First-principles data

According to OFR2, Ga2Ru4ScHf5 in I4/mmm, #139 has a theoretical bandgap energy of 0.00 eV.
According to HSE, MgHfAu2 in Fm-3m (on the lattice of MgHfPd2) has a theoretical bandgap energy of 0.00 eV.
At the r2SCAN-L level, Al2Co2Ti in I4/mmm, #139 (pressurized to 2 GPa) shows a theoretical bandgap energy of 0.00 eV.
According to DFT-LDA, CaGeCl4 in C2/m has a theoretical bandgap energy of 2.80 eV.
According to DFT-LDA, ordered In0.5Ga0.5N in Pmc2_1, #26 has a theoretical bandgap energy of 0.64 eV. Experiment gives In0.5Ga0.5N (alloy, wurtzite, P63mc) a band gap of 1.75 eV (film, 295 K, optical absorption).
At the HSEsol level, Sr2ScTaO6 in P4/mmm (on the lattice of Ba2ScTaO6) shows a theoretical bandgap energy of 4.44 eV.
According to PBEsol0, Al6Os3Ti2Hf in Imm2, #44 (remark: doubtful) has a theoretical bandgap energy of 1.24 eV.
At the HISS level, MoW2Nb in F-43m, #216 shows a theoretical bandgap energy of 0.00 eV.
At the HSE level, GaNiV4 in Cmmm, #65 (constrained to the V4AuGa lattice) shows a theoretical bandgap energy of 0.00 eV.
According to GGA-PBEsol, AlCuAgTe3 in P1, #1 has a theoretical bandgap energy of 0.00 eV.
At the r2SCAN+D3(BJ) level, SnZrHfS6 in Cm, #8 ((001)-plane biaxial strain: +2%) shows a theoretical bandgap energy of 0.85 eV.
According to r²SCAN, Cd2K2SSe2 in C2/m, #12 has a theoretical bandgap energy of 1.82 eV.